trigonal InGaAl2N4 (P3m1, trigonal) was studied in revPBE, where its hole mass (harmonic mean over directions) equals 0.625 m_e.

Within GGA-PBEsol, spinel CdAl2S4 is found to have a density of 3.631 g/cm³, a mean distance to the nearest neighbour of 2.433 Å, a lattice constant a of 10.25 Å and a mean distance from the Cd site to its 4 nearest neighbours of 2.472 Å. When it is measured, the density is 3.65 g/cm³ (spinel, metastable high-pressure phase, X-ray density) and a = 10.24 Å (powder, experimental value quoted from ICSD 43025).

orthorhombic KAlZr2O6 (Amm2, orthorhombic) was studied in SCAN (remark: doubtful), where its hole mass (harmonic mean over directions) equals 2.500 m_e.

Within PET-OMat-S (machine-learned potential), LiAuCuIn (F-43m) is found to have a shear modulus (Hill average) of 22.55 GPa, a Young's modulus (Hill average) of 61.80 GPa, an elastic constant C11 of 86.40 GPa, an elastic constant C12 of 76.07 GPa, an elastic constant C44 of 52.94 GPa and a Poisson's ratio (Hill average) of 0.370.